When Ir2PtRhAl2 [P4mm] is calculated with DFT-HSE06, the volume is 14 Å3/atom.
We ran HISS on Ti3Mo2 [R-3m] (+1% biaxial strain in the (0001) plane) and found that its volume is 16 Å3/atom.
When K4Pt2S2TeSe [Cm] is calculated with DFT-HSE06, the volume is 27 Å3/atom.
When unstrained Bi2O3 (P-421c) is measured, the volume is 16.91 Å³/atom (diffraction). We ran DFT-r2SCAN on HP-Bi2O3 [P31c] (-0.8% biaxial strain in the (10-10) plane) and found that its volume is 16 Å3/atom.
We ran MACE-MPA-0+D3(BJ) (machine-learned potential) on Ba2CN2BrI [Cm] (at 1.5 GPa) (remark: doubtful: it relaxed to a cell whose proportions differ from the given one's by over 8%) and found that its volume is 27 Å3/atom.
We ran SevenNet-l3i5 (machine-learned potential) on Ag2GeSiSe4 [Fmm2] and found that its volume is 26 Å3/atom.
When Ni3InSn2 [P6/mmm] (+1.5% biaxial strain in the (0001) plane) is calculated with DFT-HSE06, the volume is 17 Å3/atom.
When LaPd2PtAuAg [Cm] is calculated with PET-MAD-S 1.6 (machine-learned potential), the volume is 19 Å3/atom.
When RhCuTe4 [P2/m] (+1.6% uniaxial strain along [100]) is calculated with DFT-r2SCAN, the volume is 26 Å3/atom.
We ran DFT-PBEsol on TaNb5N3 [Cm] and found that its volume is 13 Å3/atom.
We ran PET-MAD-S 1.6 (machine-learned potential) on Rb4ZnSb2 [R-3m] and found that its volume is 48 Å3/atom.
When KNaOsO4 [I-4] is calculated with DFT-r2SCAN, the volume is 19 Å3/atom.
We ran DFT-r2SCAN on TaNiSi [F-43m] (+2% biaxial strain in the (001) plane) and found that its volume is 15 Å3/atom.
When Cd2ZrN2 [P-3m1] is calculated with PET-OMAD-S (machine-learned potential), the volume is 14 Å3/atom.
We ran DFT-PBEsol on ordered AlP0.5As0.5 [Pmc2_1] (at 4 GPa) and found that its volume is 21 Å3/atom.
When Cu2ZrS3 [C2/m] is calculated with HISS, the volume is 19 Å3/atom.
We ran DFT-PBEsol on CaYCuZn [F-43m] and found that its volume is 21 Å3/atom.
Measurements on Mg0.25Cd0.75 (P63/mmc) find a volume of 21.22 Å³/atom (diffraction). We ran vdW-DF3-opt2 on ordered Mg0.25Cd0.75 [Pm-3m] and found that its volume is 21 Å3/atom.
As measured, RuP4 (P-1) has a volume of 15.44 Å³/atom (diffraction). We ran PET-OMAD-S (machine-learned potential) on α-RuP4 [P21/c] and found that its volume is 15 Å3/atom.
When Bi2OS2 [P4/nmm] (+3% biaxial strain in the (110) plane) is calculated with r2SCAN+D3(BJ), the volume is 23 Å3/atom.
When ordered PtSi0.25Ge0.75 [Cm] is calculated with PET-OMAD-S (machine-learned potential), the volume is 17 Å3/atom.
When Cs2MoOBr5 [I4mm] is calculated with DFT-PBEsol, the volume is 33 Å3/atom.
We ran HSE06+D3(BJ) on Nb3SeS5 [R3] and found that its volume is 18 Å3/atom.
When Ge3SSe2 [C2/c] is calculated with r2SCAN+rVV10, the volume is 21 Å3/atom.